First-principles data

According to r2SCAN, Nb$_5$Ge$_3$ in I4/mcm, #140 has a heat of formation of -0.56 eV/atom.
At the r2SCAN level, InBiLa$_2$O$_7$ in P4$_1$22, #91 shows a crystallographic density D$_x$ of 7.27 g/cc, a decomposition energy ΔE$_d$ (compound minus competing phases) of -27 meV/atom and a cohesive energy of 5.44 eV/atom.
At the r2SCAN+rVV10 level, the (01$\bar{1}$2) face of Al$_{26}$Ni$_9$Li$_{12}$Si in P$\bar{3}$m1, #164 (without spin polarization) shows a surface formation energy of 1.10 J m⁻².
According to r2SCAN, the (21$\bar{3}$0) face of Al$_3$RuSc$_2$ in P6$_3$/mmc, #194 has a surface formation energy of 1.62 J m⁻².
At the r2SCAN+rVV10 level, TaMgBiO$_6$ in P4$_2$nm, #102 shows a crystallographic density D$_x$ of 7.86 g/cc, a decomposition energy ΔE$_d$ (compound minus competing phases) of 47 meV/atom and a cohesive energy of 5.57 eV/atom.
In the lab, ThBaO3 (Pm-3m) shows a volume of 17.98 Å³/atom (diffraction). According to r2SCAN+U, ThBaO$_3$ in Pnma, #62 has an atomic volume of 18.3 Å³ per atom.
According to RPBE, the (201) face of PbPd$_2$Lu$_2$ in P4/mbm, #127 has a ΔE_C (RPBE) of 3.16 eV, an E$_{ads}$ of CH$_3$ (RPBE) of 0.73 eV and a C adsorption energy minus CH$_3$ adsorption energy (RPBE) of 2.43 eV.
At the r2SCAN level, ZrNi4Zn in F-43m shows a shear modulus G of 78 GPa and a Young's modulus of 205 GPa.